First-principles data

With EAM (force field), we obtain for Fe3Pt4Ni5 (No. 38) a bulk modulus B0 of 190 GPa.

Experiment gives unstrained BaTiO3 (Amm2) a volume of 12.87 Å³/atom (diffraction). Calculations on BaTiO3 (Amm2) (+1.2% biaxial strain in the (001) plane) with rigid-ion Morse (force field) (remark: doubtful) yield a volume of 13.0 Å3/atom.

With PBE+D3(BJ), we obtain for HfTaSSe3 (No. 156) a crystal density of 7.938 g/cm^3, an average nearest-neighbour interatomic distance of 2.599 Å, a unit-cell parameter a of 3.551 Å, a lattice constant c of 24.07 Å and a Ta-site bond length averaged over the 6 nearest neighbours of 2.613 Å.

With MACE-MPA-0 (machine-learned potential), we obtain for Mg2CdPb (No. 25) (-1% biaxial strain parallel to (100)) a volume of 24.2 Å3/atom.

With PBE, we obtain for Y2TaSbO8 (No. 8) a Sb-site bond length averaged over the 6 nearest neighbours of 1.997 Å.

With PBE, we obtain for AuAg2Sn3 (No. 42) a DOS within ~0.2 eV of EF of 0.352 states/eV per atom.

Calculations on Sn3PtS8 (No. 12) with PBE+D3(BJ) yield a volume of 21.4 Å3/atom.

With rev-vdW-DF2, we obtain for BP (P-6m2) (-1% biaxial strain in the (0001) plane) (remark: doubtful: the k-points may have missed a band edge, or a crossing of bands) a directionally averaged hole effective mass (harmonic mean) of 0.213 m_0.

Calculations on CuCdZn2O4 (No. 38) with PET-OMat-S (machine-learned potential) yield a polycrystalline shear modulus in the Voigt-Reuss-Hill approximation of 18.99 GPa, an isotropic Young's modulus in the Voigt–Reuss–Hill (VRH) scheme of 53.57 GPa, a ν (Hill average) of 0.411, a speed of sound (longitudinal, polycrystalline) of 4.781 km/s, a polycrystalline shear wave velocity of 1.859 km/s and a ΘD (elastic) of 260.3 K.

In the lab, NaBiO2 (C2/c) shows a volume of 15.60 Å³/atom (diffraction). Calculations on NaBiO2 (No. 99) with PET-MAD-S 1.6+D3(BJ) (machine-learned potential) yield a volume of 15.3 Å3/atom.

With r²SCAN, we obtain for In6Ga2Te7S (No. 38) a maximum first-shell S–neighbour separation r_max of 2.497 Å.

When MoSSe (Janus 2H-type monolayer, P3m1) is measured, the highest zone-centre phonon is 444 cm⁻¹ (monolayer, 10 K, Raman). With SevenNet-0+D3(BJ) (machine-learned potential), we obtain for MoSSe (No. 187) (sheared by +2.25% between the [11-20] and [1-100] axes) (remark: without LO-TO splitting) a highest optical phonon frequency at Γ of 435 1/cm.

With PET-OMat-S (machine-learned potential), we obtain for a sheet of TiZrPTe2 (+1.2% uniaxial strain in its plane, at right angles to a shortest lattice vector) a ΔE vs. the undeformed cell of 1.000 meV per atom and a uniaxial stress as force per unit width (positive for tension) of 1.073 N/m.

In the lab, BaPbO3 (Pm-3m) shows a = 4.273 Å (cubic perovskite) and a density of 8.3 g/cm³ (perovskite). With PBEsol, we obtain for cubic perovskite BaPbO3 a unit-cell parameter a of 4.293 Å, a crystal density of 8.241 g/cm^3 and an average nearest-neighbour interatomic distance of 2.324 Å.

With PBEsol, we obtain for Zn3Sb2 (No. 224) a volume of 24.2 Å3/atom.

Calculations on γ-Ge3N4 with HSE06@PBE yield a computed VBM–CBM gap of 3.35 eV.

With r²SCAN+D3(BJ), we obtain for InSbSe3 (No. 160) ((0001) plane strained biaxially by +1.5%, remaining dimensions unchanged) a directionally averaged hole effective mass (harmonic mean) of 0.579 m_0, a ΔE vs. the undeformed cell of 4.383 meV per atom and an average of the two in-plane principal stresses (tension taken as positive) of 1.728 GPa.

With LDA+SOC, we obtain for Si7Ge (No. 215) a computed VBM–CBM gap of 0.27 eV.

With LDA, we obtain for GaB2PAs2 (P3m1) a computed minimum vertical band gap of 1.256 eV.

With GFN1-xTB (tight binding), we obtain for ZrSi5C6 (No. 156) a directionally averaged hole effective mass (harmonic mean) of 1.247 m_0, an elastic tensor component C11 of 350.1 GPa, an elastic tensor component C12 of 111.8 GPa, an elastic tensor component C13 of 78.85 GPa and an elastic tensor component C33 of 347.3 GPa.

With bond-order (force field), we obtain for Cd2ZnTe3 (No. 8) (Cm atomic arrangement) a bulk modulus B0 of 41 GPa.

When BaMnO3 (P63/mmc) is measured, the highest zone-centre phonon is 660 cm⁻¹ (300 K, Raman scattering). Calculations on 2H-BaMnO3 (P63/mmc) with LDA (remark: without LO-TO splitting) yield a highest optical phonon frequency at Γ of 699 1/cm.

With PBE+D3(BJ), we obtain for In2O2Te (No. 139) (remark: doubtful: it includes the strain energy of another functional's geometry) a ΔEf of -0.92 eV atom⁻¹.

With PET-OMAD-S+D3(BJ) (machine-learned potential), we obtain for CsPbBr2I (No. 38) (+1.5% uniaxial strain parallel to [100]) a volume of 42.0 Å3/atom.

Calculations on stannite-type CuZn2GaS4 (-1% uniaxial strain parallel to [001]) with PBE+rVV10L yield an average electron effective mass of 0.16 m_0.

Calculations on SnSiC2 (P-6m2) with LDA yield a ΔEf of 1.10 eV atom⁻¹.

With PET-MAD-S 1.6 (machine-learned potential), we obtain for Ag2Ga3Al3 (P-4m2) a lowest optical-branch frequency at the BZ center (negative for an imaginary mode) of 29.85 1/cm.

Calculations on Li2WFe3O8 (No. 9) with PBE+U yield a ΔEf of -1.99 eV atom⁻¹.

Calculations on Zn2GeSiN4 (P21) (+4.5% biaxial strain in the (100) plane) with PBE yield a computed VBM–CBM gap of 1.85 eV.

With LDA, we obtain for La3Rh2 (No. 148) (remark: doubtful: it includes the strain energy of another functional's geometry) a ΔEf of -0.58 eV atom⁻¹.

Measurements on Nb (Im-3m) find a volume of 18.07 Å³/atom (diffraction). Calculations on bcc Nb with RPBE yield a volume of 18.5 Å3/atom.

Calculations on MgZnHgTe3 (Imm2) (+1% biaxial strain in the (001) plane) with PBE0@PBE yield a computed VBM–CBM gap of 2.09 eV.